r2SCAN+rVV10 gives the Pr2Ga (210) surface (Pnma, No. 62) a work function φ of 3.28 eV. HSE06 hybrid DFT gives Lu2UO6 (P321, No. 150) a computed bandgap energy of 3.81 eV. r2SCAN meta-GGA predicts that Li3Pd4 (I4/mmm, No. 139) (spin-orbit: if heavy) has a r2SCAN resistivity of a square wire of width 8 nm at room temperature, including any spin-orbit correction of 11.3 μΩ cm. r2SCAN meta-GGA predicts that RaTa7O9 (P4/mmm, No. 123) has a bulk modulus B of 233 GPa. r2SCAN meta-GGA predicts that Mg2ZnS3 (Cmc21, No. 36) has a r2SCAN electronic dielectric constant of 4.22. r2SCAN meta-GGA predicts that L21 Co2FeGa has a maximum atomic magnetic moment μ_max of 2.95 μ_B, a magnetisation μ0M of 1.32 T, a magnitude of the spin polarization at the Fermi level of 6 % and an E(lowest non-FM order) − E(FM) of 149 meV per magnetic atom. Experimentally, it has a saturation moment per atom of 1.26 μB. r2SCAN meta-GGA predicts that TiMnFe4 (F-43m, No. 216) has a formation energy from the elements of -0.12 eV atom⁻¹. r2SCAN meta-GGA gives CaPtGe2 (Immm) an atomic volume of 19.7 Å3/atom. r2SCAN's bands fitted to HSE06's (with spin-orbit coupling) gives GeAsSe (Pnna, No. 52) a HSE06 band gap of the underlying bands, including spin–orbit coupling of 2.24 eV. r2SCAN meta-GGA gives Ti2Ge3Si (C2221) a bulk modulus B of 128 GPa. r2SCAN meta-GGA gives the Zr5Ni4Al (211) surface (P4/m, No. 83) (no spin) a surface energy γ of 1.96 J/m². HSE06 hybrid DFT predicts that MgCdSi2P4 (I-4, No. 82) has a computed Eg^dir of 2.09 eV and a bandgap calculated with spin–orbit coupling (SOC) of 2.08 eV. r2SCAN meta-GGA gives the LaNiCuSn2 (101) surface (P4/nmm, No. 129) (no spin) a work function φ of 3.26 eV. Meep, on r2SCAN gives ScCoAl (Amm2, No. 38) a 365 nm extinction ratio as a wire-grid polarizer of 23.3 dB and a WGP transmittance at 365 nm of 65 %. r2SCAN meta-GGA gives PaIn (P4/mmm) (remark: the magnetic order is undecided) a magnetization M of 0.57 μ_B/atom. r2SCAN, from the optical spectrum gives Ti5Mo3 (Pmm2, No. 25) a Drude plasma frequency of 4.47 eV. r2SCAN+rVV10 gives Pd8Te (I4/mmm, No. 139) a signed spin polarisation of the current (majority +, minority −) of 0.00 %, an rms group velocity of electrons at the Fermi energy of 3.36 10⁵ m/s, a smallest unscreened plasma frequency for any polarisation direction of 4.23 eV, a product of bulk resistivity and electron mean free path of 10.1 10⁻¹⁶ Ω m², a ρ × λ (best axis) of 9.2 10⁻¹⁶ Ω m² and a ρ0λ along the worst transport axis of 10.7 10⁻¹⁶ Ω m². HSEsol gives tetragonal Cu2S a computed Eg^dir of 1.73 eV, a ρ of 6.09 g/cc and an energy above the convex hull of competing phases of -28 meV per atom. In the lab, it shows a density of 5.93 g/cm³ (tetragonal, quenched high-pressure form, specific gravity). In the lab, Cu2S (γ) shows a smallest direct gap of 1.83 eV (film, 300 K, transmission and reflection). r2SCAN meta-GGA gives K3AuGe4 (Pmmn) a modulus of rigidity of 10 GPa and a modulus of elasticity of 27 GPa. r2SCAN+rVV10 predicts that ordered ErTe0.5Se0.5 (R-3m, No. 166) has a formation energy from the elements of -1.75 eV atom⁻¹. r2SCAN meta-GGA gives ordered Mg0.5Zn0.5O (Pna21, No. 33) (temperature: 300) a c-axis lattice thermal conductivity at room temperature from the Boltzmann transport equation with r2SCAN of 28.58 W/m·K. r2SCAN meta-GGA predicts that the (102) surface of Na2LiBe2F7 (P-421m) has a surface energy γ of 0.44 J/m². r2SCAN+rVV10 with independent particles and HSE06's gap, where absorption reaches 1 per μm gives ZnBeTe2 (P-4m2, No. 115) (remark: by direct transitions alone, 0.54 eV above the indirect gap) a threshold energy hν for an absorption coefficient of 1 per micron of 3.07 eV. HSE06 hybrid DFT predicts that ZnMnSnO4 (P4122, No. 91) has a computed Eg^dir of 1.84 eV. HSE06 hybrid DFT gives Mg2HgZn2Se5 (I-4m2, No. 119) a computed Eg^dir of 1.85 eV, a bandgap calculated with spin–orbit coupling (SOC) of 1.74 eV, a ρ of 5.02 g/cc and an energy above the convex hull of competing phases of 15 meV per atom. a thermal average over PBEsol's bands (fitted to HSE06's) gives BaHoAgSe3 (Cmcm, No. 63) a valence-band conductivity effective mass based on HSE06 bands of 0.595 m0. r2SCAN+rVV10 predicts that K2Mo2O7 (P-1, No. 2) has a ρ of 3.73 g/cc, an energy above the convex hull of competing phases of -19 meV per atom and an E_coh of 5.35 eV atom⁻¹. r2SCAN meta-GGA predicts that Zr2GeTe (R3m, No. 160) (remark: only rough, in a semimetal) has an intermediate-to-maximum principal plasma frequency ratio of 1. r2SCAN meta-GGA predicts that baddeleyite-type ScOF has an aa component of the lattice thermal conductivity tensor at room temperature (BTE with r2SCAN force constants) of 6.52 W/m·K, a lattice contribution to the thermal conductivity along b at room temperature (Boltzmann transport, r2SCAN meta-GGA) of 8.20 W/m·K, a c-axis lattice thermal conductivity at room temperature from the Boltzmann transport equation with r2SCAN of 9.14 W/m·K, a κ-weighted median phonon MFP (r2SCAN, BTE, 300 K) of 10.3 nm, an isotropic average of the lattice thermal conductivity tensor at room temperature without isotopic disorder (phonon Boltzmann equation, r2SCAN meta-GGA) of 8.02 W/m·K and a proportion of heat-carrying phonon scattering due to four-phonon interactions in an r2SCAN BTE calculation at room temperature of 7.8 %. HSE06 hybrid DFT gives Bi2GeTe4 (R-3m, No. 166) a computed bandgap energy of 0.83 eV. Measurements on it find a band gap of 0.2 eV. r2SCAN+rVV10 predicts that PtRhTe3 (R-3m, No. 166) has a bulk modulus B of 63 GPa. Boltzmann equation in r2SCAN predicts that CaY2O4 (Pnma) (temperature: 600) has a mean phonon Γ/ω at 600 K (r2SCAN BTE) of 8.53 %.